| crystal | space group | system | theory | remark | result |
|---|---|---|---|---|---|
| InSbSe | P21/m | - | r2SCAN+rVV10 | - | bulk modulus K 29 GPa |
| Ni$_{4}$Hf$_{3}$Ge$_{4}$ | Immm, no. 71 | (121) facet | DFT (r2SCAN) | on (121), with the saddle 0.61 eV below the gas | energy barrier for dissociating gaseous NH$_{3}$ on the surface (r²SCAN) 0.00 eV |
| MgZrO3 | R3c | - | DFT (r2SCAN) | - | density 4.73 g/cm³; formation energy ΔE$_{cp}$ relative to the most competing phases 48 meV per atom; cohesive energy 6.57 eV per atom |
| half-Heusler LuPtSb | F-43m | - | r2SCAN+rVV10 | - | heat of formation -1.30 eV per atom |
| Na$_{2}$SbBr$_{5}$ | C2, no. 5 | Vac$_{\mathrm{Br}}^{0}$, Br-rich | r2SCAN+rVV10 | - | formation enthalpy 1.86 eV |
| TaBaO$_{3}$ | Pm-3m, no. 221 | - | DFT (r2SCAN) | - | calculated band gap 0.00 eV |
| NbZrGe | Pnma, no. 62 | - | DFT (r2SCAN) | - | magnetic moment 0.00 Bohr magnetons per atom |
| strontium zinc tungstate | P2$_{1}$/c, no. 14 | - | a hybrid's calculation of manganese's light (HSE06 ΔSCF on r2SCAN+U's structure, scaled to measurement) | relaxed in a mixed state, so perhaps too high | photon energy of Mn(II) emission 1.481 eV |